Simulation summary

- NH$_{4}$CrCl$_{3}$ (space group P$\bar{1}$): r2SCAN+rVV10 volume per atom 14 A^3/atom
- Fe$_{6}$As$_{2}$P (space group Amm2): r²SCAN volume per atom 13 A^3/atom
- Li$_{4}$IrO$_{4}$ (space group Pmmm): HSE volume per atom 11 A^3/atom
- FeOF (space group P31m): HSE volume per atom 11 A^3/atom
- Ba$_{2}$Mg$_{10}$Ge$_{7}$ (space group I4/mmm): r²SCAN volume per atom 23 A^3/atom
- α-RbN3 (space group I4/mcm): r²SCAN volume per atom 19 A^3/atom
- KLuCdF$_{6}$ (space group P$\bar{3}$): r²SCAN volume per atom 14 A^3/atom
- lutetium oxychloride (LuOCl) (space group Amm2): r²SCAN volume per atom 19 A^3/atom
- Cs$_{4}$CuAuSb$_{2}$ (space group C2/m): r2SCAN+rVV10 volume per atom 40 A^3/atom
- K$_{3}$NaS$_{2}$ (space group P4/nmm): HSEsol volume per atom 30 A^3/atom
- ScMn$_{2}$Co$_{3}$ (space group R3m): r²SCAN volume per atom 14 A^3/atom
- RuRhGaGe$_{2}$ (space group P$\bar{4}$c2): r²SCAN volume per atom 15 A^3/atom
- tantalum oxynitride (TaON) (space group C2/m): GGA-PBE volume per atom 14 A^3/atom [measured: volume 13.51 Å³/atom (diffraction)]
- cesium europium chloride (CsEuCl$_{3}$) (space group Pnma): r2SCAN+rVV10 volume per atom 34 A^3/atom
- Co$_{3}$W$_{4}$N$_{8}$ (space group P6$_{3}$/mmc): r²SCAN volume per atom 10 A^3/atom
- V$_{7}$Pd (space group Pm$\bar{3}$): GGA-PBE volume per atom 14 A^3/atom
- CoTcO4 (space group C2/m): r2SCAN+U volume per atom 10 A^3/atom
- Eu$_{2}$BN$_{2}$Br (space group Pnnm): r²SCAN volume per atom 21 A^3/atom
- SnSbAsTe (space group P2$_{1}$/m): optB86b-vdW volume per atom 28 A^3/atom
- δ-molybdenum mononitride (space group P6$_{3}$mc): GGA-PBE volume per atom 10 A^3/atom [measured: volume 10.01 Å³/atom (diffraction)]
- Co$_{7}$Ni (space group P$\bar{3}$m1): r²SCAN volume per atom 11 A^3/atom
- Ag$_{2}$SnSe$_{3}$ (space group Cmc2$_{1}$): r2SCAN+rVV10 volume per atom 27 A^3/atom
- MgZnTi2O6 (space group R3): r²SCAN volume per atom 10 A^3/atom
- perovskite iron(II) titanate (space group Pnma): r2SCAN+U volume per atom 10 A^3/atom [measured: FeTiO3 (R-3): volume 10.53 Å³/atom (diffraction)]